Calculated properties

Compound  Symmetry  System  experiment  Theory  Remark  Result
TiWZn₄  F4̄3m, no. 216  -  -  DFT (PBEsol)  -  V/N 13.8 Å³ per atom
α-Sn  Fd-3m  -  -  r2SCAN meta-GGA  -  density of states within about 0.4 eV of the Fermi energy 0.062 states/eV per atom; highest Gamma-point phonon wavenumber of the calculated cell 188.9 cm⁻¹
NaFeO₆Cl  P312, no. 149  -  -  HSE06 hybrid DFT  -  largest local magnetic moment (spin contribution) 1.814 μB
K4ZnSb2  R-3m  -  -  HSE06 hybrid DFT  -  V/N 43.5 Å³ per atom
K₂YO₆I  Fm3̄m, no. 225  (001) plane strained biaxially by +3%, remaining dimensions unchanged  -  TASK  -  theoretical bandgap energy 3.18 eV
Hf₂IrCu  Fm3̄m, no. 225  same cell size and shape as Hf₂FeCu  -  HSE06 hybrid DFT  -  theoretical bandgap energy 0.00 eV
YCu  P6₃/mmc, no. 194  same cell size and shape as YPt  -  DFT (PBEsol)  without LO-TO splitting  highest Γ-point phonon frequency 148 cm⁻¹
LaLuNi₆Cu₄  P6/mmm, no. 191  -  -  HSE06 hybrid DFT  -  density of states within about 0.4 eV of the Fermi energy 0.405 states/eV per atom; highest Gamma-point phonon wavenumber of the calculated cell 309.3 cm⁻¹; alloy formation enthalpy from the P6/mmm parent compounds LaNi₃Cu₂ and LuNi₃Cu₂ 3.527 meV per atom
TiIrCoAl  F-43m  at 4 GPa  -  SevenNet-l3i5 (machine-learned potential)  -  lowest zone-center optical phonon frequency (negative if imaginary) 116.5 cm⁻¹
Ta₇NbPt₂  Amm2, no. 38  -  -  HSE06 hybrid DFT  -  theoretical bandgap energy 0.00 eV
KHg₂InSe₄  I222, no. 23  -  -  PET-MAD-S 1.6+D3(BJ) (machine-learned potential)  -  V/N 30.2 Å³ per atom
CsAgO₂  C2/c, no. 15  -  -  r2SCAN+D3(BJ)  -  ε(0) 6.6
In₄Co  I4/mmm, no. 139  -  -  r2SCAN meta-GGA  -  V/N 21.8 Å³ per atom
Zn₂TeSe  P4̄m2, no. 115  -  ZnSe0.5Te0.5 (alloy, F-43m): band gap 2.3 eV  AM05  -  theoretical bandgap energy 0.98 eV
wurtzite SiC  -  wurtzite starting geometry  -  GFN1-xTB (tight binding)  -  total energy with respect to the P63mc structure 19.63 meV per atom
Ga₃PAsN  Imm2, no. 44  -  -  PET-OMAD-S (machine-learned potential)  -  V/N 17.5 Å³ per atom
KRb₃Br₂Cl₂F₄  Amm2, no. 38  -  -  r2SCAN meta-GGA  doubtful  hole conductivity effective mass (directional harmonic mean) 2.689 mₑ
AgSc₂In  P4/mmm, no. 123  -  -  PET-OMat-S (machine-learned potential)  without LO-TO splitting  highest Γ-point phonon frequency 223 cm⁻¹
WMoSiGe3  Cm  +1% uniaxial strain along [100], other dimensions held  -  DFT (PBEsol)  without LO-TO splitting  highest Γ-point phonon frequency 343 cm⁻¹
TaNb₆VSe₄  I4mm, no. 107  -  -  SCAN+rVV10  -  formation enthalpy -0.56 eV per atom
Ba2OsBiO6  R-3  +1.5% uniaxial strain along [1-100], other dimensions held  -  DFT-LDA  not the ground state  net magnetic moment μ 0.30 μB per atom
L12 VRh₃  -  -1.2% strain applied along the [001] axis  unstrained VRh3 (Pm-3m): volume 13.55 Å³/atom (diffraction)  DFT-LDA  -  V/N 13.0 Å³ per atom
MgCN₂  R3̄m, no. 166  -1.6% strain applied along the [112̄0] axis  -  DFT (PBEsol)  -  ΔE vs. the undeformed cell 1.177 meV per atom; applied uniaxial stress (σ > 0 for tension) -2.026 GPa
Pd₂In  P1̄, no. 2  -  -  r2SCAN meta-GGA  -  cell parameter a 4.132 Å; unit-cell edge length b 4.803 Å; unit-cell parameter c 5.669 Å; theoretical density 11.00 g cm⁻³; mean nearest-neighbor separation 2.757 Å; avg. distance from Pd to its 12 NNs 2.860 Å